According to PBEsol, RuO2 (P42/mnm) (at 6 GPa) has a DOS within ~0.2 eV of E<sub>F</sub> of 0.540 states/eV per atom, a direction-averaged Drude plasma frequency of 3.710 eV, a bare in-plane plasma frequency ω<sub>p</sub>,ab of 3.714 eV, a bare c-axis plasma frequency ω<sub>p</sub>,c of 3.702 eV, a ⟨ρλ⟩ (orientational average) of 11.56 10⁻¹⁶ Ω m² and a basal-plane ρλ of 11.79 10⁻¹⁶ Ω m². In the lab, RuO2 (P42/mnm) at ambient pressure shows a plasma energy of 5.22 eV (Drude term of Drude-Lorentz fit, bulk) and a plasma energy of 3.16 eV (in the basal plane, reflectivity).